We ran GGA-PBE on Hf3NbO8 (P-4m2) (+2% biaxial strain in the (001) plane, other dimensions held) (remark: doubtful) and found that its energy relative to the unstrained cell is 15.90 meV/atom. When BaSrTi2O6 (Pm) (+2.25% uniaxial strain along [010], other dimensions held) is calculated with MS2 (remark: doubtful: the cells may differ in a second way, such as a distortion that only some of them made, so their differences needn't come from the stated change), the calculated band gap is 2.18 eV. In experiments on BaSrTi2O6 (alloy, Pm-3m), the band gap is 3.46 eV (film, optical absorption edge). When AlGa<sub>3</sub>P<sub>4</sub> (P-43m) (-3% equibiaxial strain in (001)) is calculated with PET-OMAD-S (machine-learned potential) (remark: without LO-TO splitting), the top optical phonon is 444 cm⁻¹. When BaSn<sub>3</sub> (Pm-3m) is calculated with r2SCAN meta-GGA (remark: doubtful), the density of states within about 0.2 eV of the Fermi level is 0.357 states/eV per atom and the mean Fermi velocity is 5.440 10⁵ m/s. When In<sub>3</sub>As<sub>2</sub>Sb (P1) (+2.25% equibiaxial strain in (010)) is calculated with r2SCAN meta-GGA, the longest distance from In to its first shell of neighbours is 2.864 Å and the strain normal to the (010) plane is -1.387 %. When KSc<sub>2</sub>CuO<sub>4</sub> (C2/m) (2 GPa) is calculated with rVV10, the calculated band gap is 2.69 eV. When TiReTe<sub>4</sub> (P-6m2) (0.5 GPa) is calculated with HSEsol, the largest spin moment on one atom is 0.387 μB. We ran r2SCAN meta-GGA on Y<sub>3</sub>NiO<sub>6</sub> (Cmc2<sub>1</sub>) and found that its net moment is 0.30 μB per atom. When GaInAsSb (R3m) is calculated with MACE-MPA-0 (machine-learned potential), the bulk modulus is 48 GPa. When Ga<sub>4</sub>AsP<sub>3</sub> (P-43m) is calculated with r2SCAN meta-GGA, the calculated smallest direct gap is 1.592 eV. When NaC (I4<sub>1</sub>/acd) is calculated with GGA-PBE, the volume is 18.1 Å³ per atom. Experiment gives it a volume of 18.01 Å³/atom (diffraction). When Fe<sub>3</sub>CoPtNi (P4mm) (-1% equibiaxial strain in (001)) is calculated with SevenNet-l3i5 (machine-learned potential), the energy relative to the unstrained cell is 1.387 meV/atom and the mean in-plane stress, positive in tension is -1.978 GPa. When Au<sub>3</sub>AsS<sub>3</sub> (R3m) is calculated with GGA-PBE, the hole mass (harmonic mean over directions) is 1.345 m_e. When TiVO<sub>4</sub> (P-42<sub>1</sub>m) is calculated with r2SCAN meta-GGA, the density of states within about 0.4 eV of the Fermi level is 0.351 states/eV per atom, the spin polarisation near the Fermi level is 99.74 % and the largest spin moment on one atom is 1.049 μB. We ran PBE0@PBE on β-Si<sub>3</sub>N<sub>4</sub> (uniaxial strain ∥ [11-20]: +2%) and found that its calculated band gap is 6.50 eV. As measured, unstrained Si3N4 (amorphous) has a band gap of 5.0 eV (approximate value). We ran rev-vdW-DF2 on WTiSe2Te2 (P-6m2) and found that its volume is 23.4 Å³ per atom.